In the lab, Rb2LiGaF6 (R-3m) shows a volume of 14.17 Å³/atom (diffraction). r²SCAN predicts that Rb2LiGaF6 [R-3m] has a volume of 14.0 Å³ per atom. r2SCAN+rVV10 predicts that CdSiAsP [Cc] has a volume of 22.3 Å³ per atom. r²SCAN predicts that Fe3Al2Ge [P-3m1] has a volume of 12.2 Å³ per atom. r2SCAN+rVV10 gives lead diselenide [P$\bar{3}$m1, No. 164] a volume of 26.0 Å³ per atom. r²SCAN predicts that TmTaOs$_2$ [P4/mmm, No. 123] has a volume of 17.3 Å³ per atom. r²SCAN gives ZrGeSb [P4/nmm] a volume of 21.2 Å³ per atom. r²SCAN predicts that Y$_4$MgIr [F$\bar{4}$3m, No. 216] has a volume of 27.3 Å³ per atom. r²SCAN gives Ti$_7$Sn$_3$H$_2$ [Cmmm, No. 65] a volume of 15.3 Å³ per atom. r²SCAN predicts that La$_4$SiO$_2$ [R$\bar{3}$m, No. 166] has a volume of 24.2 Å³ per atom. r²SCAN gives Zr$_2$ZnAs [P2$_1$/m, No. 11] a volume of 18.6 Å³ per atom. r²SCAN gives Sm$_8$Sb$_3$O$_8$ [C2/m, No. 12] a volume of 20.3 Å³ per atom. r2SCANh gives ordered ZnSe$_{0.2}$S$_{0.8}$ [I$\bar{4}$, No. 82] a volume of 20.2 Å³ per atom. r²SCAN predicts that Cd$_2$MnTe$_3$ [P3m1, No. 156] has a volume of 34.0 Å³ per atom. Experimentally, FeTi2O5 (Cmcm) has a volume of 11.62 Å³/atom (diffraction). r²SCAN gives FeTi2O5 [Cmcm] a volume of 11.4 Å³ per atom. r²SCAN gives Pr$_2$Co$_{15}$Ga$_2$ [R$\bar{3}$m, No. 166] a volume of 13.3 Å³ per atom. Experimentally, DyCrO3 (Pnma) has a volume of 11.01 Å³/atom (diffraction). r2SCAN+U gives perovskite dysprosium chromite a volume of 10.9 Å³ per atom. HSE06+D3 gives Bi$_5$Nb$_3$O$_{15}$ [Pnc2, No. 30] a volume of 13.8 Å³ per atom. In experiments on Er2Si2O7 (P21/c), the volume is 12.69 Å³/atom (diffraction). r²SCAN predicts that erbium disilicate [P2$_1$/c, No. 14] has a volume of 12.6 Å³ per atom. r²SCAN gives K2NiF4-type Ba2RuO4 [I4/mmm] a volume of 15.3 Å³ per atom. HSEsol gives InO [I4/mmm] a volume of 17.7 Å³ per atom. r²SCAN predicts that NdCrB$_4$ [Pbam, No. 55] (spin-unpolarized) has a volume of 10.4 Å³ per atom. r2SCAN+rVV10 gives PN5S3F2 [R3m] a volume of 15.5 Å³ per atom. r²SCAN predicts that TbMoFe$_{11}$ [Imm2, No. 44] has a volume of 13.4 Å³ per atom. HSE06+D3 gives CdIn$_2$GeN$_4$ [I$\bar{4}$2m, No. 121] a volume of 13.9 Å³ per atom.